DFT results

monoclinic Al2Ga2Sr2TeS7 (space group Cm, monoclinic), -1.2% [100] uniaxial strain / DFT-PBEsol (remark: without LO-TO splitting) / ω_max(Γ) 458 1/cm
tetragonal Ga2SbSe4 (space group I4/m, tetragonal) / DFT (LDA) / cell volume per atom 24 Å^3/atom
Cd4MgS4Se (space group R3m) / DFT-PBEsol (remark: doubtful) / static dielectric constant κ 9
rhombohedral gallium(III) antimonide (GaSb) (space group R-3m, rhombohedral), -1% [0001] uniaxial strain / r2SCAN+D3(BJ) / computed band gap 0.3 eV; vs lab value: unstrained GaSb (zinc blende, F-43m): band gap 0.81 eV (0 K, temperature-dependent photoluminescence)